O3-CoLiO₂, [11̄00] axis strained uniaxially by +2.4% | DFT (PBEsol) | lowest q = 0 optical phonon frequency ν_opt (minus sign if imaginary): 209.9 cm⁻¹ | average lattice thermal conductivity at room temperature: 23.67 W/mK | phonon thermal conductivity perpendicular to the c-axis at room temperature: 32.43 W/mK | c-axis phonon thermal conductivity κph at room temperature: 6.158 W/mK | average κL at room temperature (isotopically pure): 24.05 W/mK; vs lab value: unstrained CoLiO2 (R-3m): thermal conductivity 4 W/(m K) (polycrystal, 280 K, steady-state)